Simulation summary

r2SCAN gives magnesium silicon nitride (P3m1, no. 156) an elastic tensor component C$_{33}$ of 342.0 GPa, an elastic tensor component C$_{44}$ of 66.38 GPa, a Poisson's ratio (Voigt–Reuss–Hill average) of 0.266, a longitudinal sound speed in the polycrystalline material of 9.664 km/s, a shear sound speed (polycrystalline) of 5.456 km/s and a Debye characteristic temperature from elastic data of 817.4 K. Measurements on MgSiN2 (Pna21) find a Poisson's ratio of 0.246 (powder), a longitudinal speed of sound of 10.33 km/s (polycrystal), a transverse speed of sound of 5.99 km/s (polycrystal) and a Debye temperature of 900 K (polycrystal, from elastic constants).
M06-SX gives ZrCaN$_2$ (R-3m, no. 166) (at 4 GPa) an average volume per atom of 13 Å³ per atom.
rVV10 predicts that Sn$_6$SiS$_2$O$_6$ (R3m, no. 160) has a formation energy per atom of -1.4 eV atom⁻¹.
r2SCAN gives ordered AlSe$_{0.5}$S$_{0.5}$ (P2/m, no. 10) an average volume per atom of 25 Å³ per atom.
r2SCAN predicts that Al$_2$InNAs$_2$ (I-4m2, no. 119) (+1% biaxial strain in the (001) plane) (remark: without LO-TO splitting) has a highest optical phonon frequency at Γ of 454 cm^-1.
vdW-DF2 gives Zr$_3$Ca$_2$SrN$_6$ (C2/m, no. 12) a formation energy per atom of -1.6 eV atom⁻¹.
r2SCAN gives FeRuHfSi (Imm2, no. 44) an average volume per atom of 14 Å³ per atom.
HSE03 predicts that Zn5Ge (C2/m) has a D(E) averaged from about 0.2 eV below to about 0.2 eV above E$_F$ of 0.263 states/eV per atom.
MACE-MPA-0 (machine-learned potential) gives Au$_3$Sr$_2$Ge (R-3m, no. 166) an incompressibility of 50 GPa.
HISS+SOC gives AgAuCaGe$_2$ (I-4m2, no. 119) an average volume per atom of 20 Å³ per atom.
PET-OMat-S (machine-learned potential) predicts that Al$_4$Cu$_2$CoIr (Cmm2, no. 35) has an incompressibility of 157 GPa.
HSEsol predicts that Ru$_2$TbB$_2$ (I4/mmm, no. 139) has an average volume per atom of 14 Å³ per atom.
BLYP gives antifluorite lithia a calculated E$_g$ of 5.3 eV. In the lab, it shows a band gap of 8.0 eV.
r2SCAN+SOC gives MoS3 (Imma) (-1% biaxial strain in the (001) plane) a D(E) averaged from about 0.2 eV below to about 0.2 eV above E$_F$ of 0.687 states/eV per atom, a strain energy per atom of 2.271 meV per atom and an average in-plane stress (tensile positive) of -1.770 GPa.
PET-MAD-S 1.6+D3(BJ) (machine-learned potential) gives SrIn2O4 (Pnma) (+1.6% biaxial strain in the (001) plane, other dimensions held) a strain energy per atom of 6.753 meV per atom and an average in-plane stress (tensile positive) of 4.949 GPa.
r2SCAN gives Sn$_2$Cu$_5$ (P4/mmm, no. 123) a calculated E$_g$ of 0.0 eV.
r2SCAN+SOC gives CuTiHf (P4/nmm, no. 129) a calculated E$_g$ of 0.0 eV.
PBEsol predicts that zinc metagermanate (R-3, no. 148) (on the lattice of ZnHfO3) (remark: doubtful) has an ε(0) of 59.
TPSSh gives In$_2$AgCuSe$_2$Te$_2$ (P1, no. 1) (+0.75% shear strain between [010] and [100]) a calculated minimum direct band gap of 0.620 eV.
r2SCAN predicts that ordered Ba$_{0.5}$Sr$_{0.5}$F$_2$ (P4/mmm, no. 123) has an average volume per atom of 18 Å³ per atom.
r2SCAN gives CuAg$_2$Sr (R3m, no. 160) an average volume per atom of 23 Å³ per atom.
HSE06+BSE gives zincblende magnesium telluride a refractive index n at 589 nm with electron-hole interaction of 2.770.
vdW-DF2 predicts that Ru$_2$Nb$_2$CN (Pm, no. 6) has a formation energy per atom of -0.2 eV atom⁻¹.
rMS-RPBEl gives GaAgPH (P3m1, no. 156) (on the lattice of KGaPH) a calculated minimum direct band gap of 0.857 eV.
PBE0 predicts that Sn$_5$PbTe$_6$ (C2/m, no. 12) has a calculated E$_g$ of 1.0 eV.
PBEsol predicts that WNi2 (Cmcm) has an average volume per atom of 12 Å³ per atom.
r2SCAN+rVV10 gives GaAsSiTe (P3m1, no. 156) a calculated minimum direct band gap of 0.443 eV.
GAM gives AuSr$_2$Sb (Amm2, no. 38) (remark: doubtful: it relaxed to a cell whose proportions differ from the given one's by over 8%) an average volume per atom of 35 Å³ per atom.
LDA gives Hg$_2$Ag$_2$P$_2$Se$_5$S$_3$ (P1, no. 1) an average volume per atom of 22 Å³ per atom.
PBEsol gives B3GaAs4 (P3m1) (on the lattice of B3GaP4) (remark: without LO-TO splitting) a highest optical phonon frequency at Γ of 782 cm^-1.
LDA gives SrNiF6 (R-3m) (remark: without LO-TO splitting) a highest optical phonon frequency at Γ of 654 cm^-1.
GW (G₀W₀@HSE06) predicts that SnZnAg$_2$Se$_3$S (Cm, no. 8) has a calculated minimum direct band gap of 0.972 eV.